revTPSS gives Fe3Si (space group Fm-3m) a bulk modulus B of 240 GPa. PBE+D3 predicts that CrP₄ (chromium tetraphosphide) (space group C2/c) has a heat of formation of -0.39 eV per atom. Experimentally, ScAl3 (Pm-3m) has a = 4.1 Å (Cu3Au type). AM05 predicts that L12 scandium trialuminide (space group Pm-3m) has a unit cell dimension a of 4.070 Å. vdW-DF3-opt2 gives Sr2Co2O5 (space group Ima2) a heat of formation of -2.01 eV per atom. Experimentally, Tl2Cd2(SO4)3 (P213) has a volume of 14.89 Å³/atom (295 K, diffraction). PBE+D3 predicts that Tl2Cd2(SO4)3 (space group P213) (remark: D3 may have made this false) has a mean atomic volume of 15.4 Å3/atom. rVV10 predicts that AlPd₂ (space group Pnma) has a mean atomic volume of 15.0 Å3/atom. Experimentally, Ga2O3 (C2/m) has a band gap of 4.85 eV (β, approximate). optB88-vdW gives β-gallia (space group C2/m) a calculated band gap of 2.10 eV. When BaRuO3 (R-3m) is measured, the volume is 13.78 Å³/atom (diffraction). LAK gives 9R-barium ruthenium trioxide a mean atomic volume of 14.4 Å3/atom. Experimentally, EuF3 (Pnma) has a formation enthalpy of -1571 kJ/mol, or -4.071 eV/atom (298 K). BEEF-vdW, with its ensemble's spread gives orthorhombic europium trifluoride a heat of formation of -3.65 eV per atom. As measured, Eu2Ge2OS6Zn (P-421m) has a band gap of 2.35 eV (powder, diffuse reflectance). r2SCAN+rVV10 gives Eu₂Ge₂OS₆Zn (space group P-42₁m) a calculated smallest direct gap of 0.16 eV. Experiment gives GdRh2 (Fd-3m) a saturation moment per atom of 2.27 μB (cubic Laves). optB86b-vdW gives GdRh2 (space group Fd-3m) a magnetic moment of 2.33 μB per atom. Experiment gives SbSeI (Pnma) a highest zone-centre phonon of 207 cm⁻¹ (film, Raman). RPBE gives SbSeI (antimony selenide iodide) (space group Pnma) (remark: it relaxed far from the starting structure; without LO-TO splitting) a highest-frequency Γ mode without LO–TO splitting of 227 cm-1. As measured, BiCu3S3 (P212121) has a volume of 19.26 Å³/atom (diffraction). r2SCAN+D3 gives wittichenite (BiCu₃S₃) a mean atomic volume of 18.4 Å3/atom. PBE+D3 predicts that spinel zinc cobaltite (remark: the highest polar mode's) has a zone-centre transverse optical phonon frequency of 628 cm-1. Experimentally, MgTi2O5 (Cmcm) has a volume of 11.37 Å³/atom (diffraction). optB88-vdW predicts that karrooite (magnesium dititanate) has a mean atomic volume of 11.5 Å3/atom. PBE0 gives USi₃ (uranium trisilicide) (space group Pm-3m) (remark: in its own antiferromagnetic order) a magnetic moment of 0.00 μB per atom.